First-principles data

Crystal  Space group  Case  Functional  Volume per atom [A^3/atom]  experimental value
Al1 Cu1 Li4 S4  I-42m  -  PBE  16.8  -
Ba1 Pt1 Tl2  R-3m  -  r2SCAN+rVV10  28.9  -
C40 vanadium disilicide  -  spin-paired calculation  r2SCAN  12.5  VSi2 (P6422): volume 12.82 Å³/atom (diffraction)
Fe1 V1  Cmmm  -  r2SCAN  12.2  Fe1 V1 (Pm-3m): volume 12.32 Å³/atom (diffraction)
Fe5 O12 Ti3  P1  -  r2SCAN+U  10.5  -
chalcopyrite copper gallium ditelluride  -  -  HSEsol  26.7  -
O3 Pd1 Zn2  P2/m  -  r2SCAN  12.0  -
Ca1 Mg2 Sb2  P-3m1  -  r2SCAN+rVV10  28.1  volume 28.51 Å³/atom (diffraction)